Computed values

1. cubic magnesium ruthenium rhodium silicide MgRuRhSi (space group F-43m), Si-site Ga, substitution level 1/8: r2SCAN+SOC mean density of states in a window of roughly ±0.4 eV centred on E_F 0.395 states/eV per atom
2. trigonal intermetallic V2Ru (space group P-3m1), (0001)-oriented surface, 13.3 Å thick film: r2SCAN meta-GGA mean density of states in a window of roughly ±0.2 eV centred on E_F 0.848 states/eV per atom
3. orthorhombic rubidium thallium gold iodide RbTlAu2I4 (space group I222), (010)-oriented surface, 8.5 Å thick film: SCAN+rVV10 E_vac − E_VBM 6.0 eV
4. In2GaAlP4 (space group Pc), neutral Al vacancy, 32-atom cell: DFT (PBEsol) (remark: doubtful: the moment doesn't fit the electron count, so bands are partly filled on this k-mesh) calculated maximum gap around the Fermi energy 0.548 eV, calculated HOMO-LUMO energy gap ΔE_HL 0.000 eV [observed: undoped Al0.25Ga0.25In0.5P (alloy, F-43m): band gap 2.25 eV (disordered alloy, at direct-indirect crossover composition)]
5. ilmenite-type CaSnO3, Sn-site Si, substitution level 1/8: HSE06 hybrid DFT calculated maximum gap around the Fermi energy 4.756 eV, calculated HOMO-LUMO energy gap ΔE_HL 4.756 eV [observed: undoped CaSnO3 (R-3): band gap 4.4 eV (powder, optical absorption)]
6. rhombohedral InGeTe (space group R-3m): MACE-MPA-0+D3(BJ) (machine-learned potential) mean atomic volume 31 Å³ per atom
7. hexagonal intermetallic CaBi (space group P6_3/mmc), (10-10)-oriented surface, 4.2 Å thick film: HSE06 hybrid DFT (remark: doubtful) calculated E_gap 0.5 eV
8. triclinic Sn3Te2S2 (space group P-1), Te-site Se, substitution level 1/10: rev-vdW-DF2 mean density of states in a window of roughly ±0.4 eV centred on E_F 0.374 states/eV per atom
9. monoclinic lead tin sulfide PbSnS2 (space group C2/m), (010)-oriented surface, 12.3 Å thick film: DFT (PBEsol) (remark: doubtful: the cells may differ in a second way, such as a distortion that only some of them made, so their differences needn't come from the stated change) E_vac − E_CBM 3.6 eV
10. tetragonal intermetallic Ta4CuGa (space group P4/mcc), Ta-site Nb, substitution level 1/16: GAM ΔE_sub 0.0 eV
11. monoclinic calcium yttrium selenide CaY2Se4 (space group P2/m): r2SCAN meta-GGA unit-cell parameter a 7.046 Å, lattice parameter b 4.134 Å, length of lattice vector c 7.184 Å
12. orthorhombic zirconium arsenide Zr3As2 (space group Pnma): DFT-LDA mean density of states in a window of roughly ±0.4 eV centred on E_F 0.551 states/eV per atom
13. InGa4PSb4 (space group R3m), neutral P-on-Sb antisite (site 3 of 4), 30-atom cell: HSE06 hybrid DFT mean density of states in a window of roughly ±0.4 eV centred on E_F 0.033 states/eV per atom
14. triclinic Mg2MnI3Br3 (space group P1): evGW0@r2SCAN calculated E_gap 5.2 eV
15. monoclinic barium cobalt tantalum oxide BaCoTaO5 (space group C2/c), neutral Co vacancy defect, supercell size: 32 atoms: r2SCAN meta-GGA total spin moment m_s of the cell 15 Bohr magnetons, largest local spin magnetic moment μ_spin 3.072 Bohr magnetons
16. monoclinic intermetallic Pd2Au3Sn2 (space group C2/m), (110)-oriented surface, 9.8 Å thick film: WC mean density of states in a window of roughly ±0.2 eV centred on E_F 0.447 states/eV per atom
17. trigonal zirconium silicide Zr10Si7 (space group P-31m), Si-site Ga (6-fold site), substitution level 1/21: r2SCAN meta-GGA ΔE_sub 0.9 eV
18. Pb3O4 (space group P42/mbc), Rh substituting for Pb (6-fold site), 1 in 12: HSE06 hybrid DFT calculated HOMO-LUMO energy gap ΔE_HL 1.212 eV, total spin moment m_s of the cell 1 Bohr magnetons, largest local spin magnetic moment μ_spin 0.661 Bohr magnetons
19. tetragonal strontium copper oxide SrCu2O4 (space group I4_1/a), Cu-site Ni, substitution level 1/8: DFT (PBEsol) ΔE_sub -0.5 eV
20. tetragonal titanium niobium germanide Ti4NbGe3 (space group I4/mcm), (101)-oriented surface, 6.8 Å thick film: HSE06 hybrid DFT calculated E_gap 0.0 eV
21. BaMnAs2O8 (space group C2/m): r2SCAN meta-GGA (remark: not the ground state) mean atomic volume 14 Å³ per atom
22. LiCu2TaSe2S2 (space group P2): SevenNet-0 (machine-learned potential) incompressibility 21 GPa
23. orthorhombic beryllium zinc oxide BeZn3O4 (space group Pmn2_1): PBE0+SOC calculated maximum gap around the Fermi energy 4.206 eV, calculated HOMO-LUMO energy gap ΔE_HL 4.206 eV
24. RuPtNi2 (space group I-4m2): MACE-MPA-0 (machine-learned potential) lowest zone-centre optic mode frequency (negative when imaginary) 150.4 cm-1
25. Hf2Zr2CN (space group Cmmm), Se substituting for N, 1 in 4: DFT (PBEsol) mean density of states in a window of roughly ±0.4 eV centred on E_F 0.518 states/eV per atom
26. monoclinic In3AlN2P2 (space group Pm): HSE06 hybrid DFT calculated E_gap 0.2 eV
27. monoclinic rubidium potassium thallium iodide Rb2KTlI4 (space group P2/m), neutral K-on-Rb antisite (site 1 of 2), supercell size: 32 atoms: r2SCAN+D3(BJ) calculated maximum gap around the Fermi energy 3.889 eV, calculated HOMO-LUMO energy gap ΔE_HL 3.889 eV
28. tungsten molybdenum sulfide WMo2S6, W-site Cr in a sheet, substitution level 1/4: DFT (PBEsol) E_vac − E_CBM 4.4 eV
29. Hf3Se (space group I-4): HSE06 hybrid DFT calculated E_gap 0.0 eV
30. monoclinic potassium lithium zinc oxide KLiZnO2 (space group C2/m), Zn-site Fe, substitution level 1/6: HSE06 hybrid DFT (remark: doubtful) calculated maximum gap around the Fermi energy 2.243 eV
31. hexagonal intermetallic YAgSn (space group P6_3mc), (10-10)-oriented surface, 12.1 Å thick film: DFT (PBEsol) mean density of states in a window of roughly ±0.2 eV centred on E_F 0.568 states/eV per atom
32. AgGa2Al3 (space group C2/m), (010) surface, 4.3 Å film: DFT (PBEsol) electron work function 4.5 eV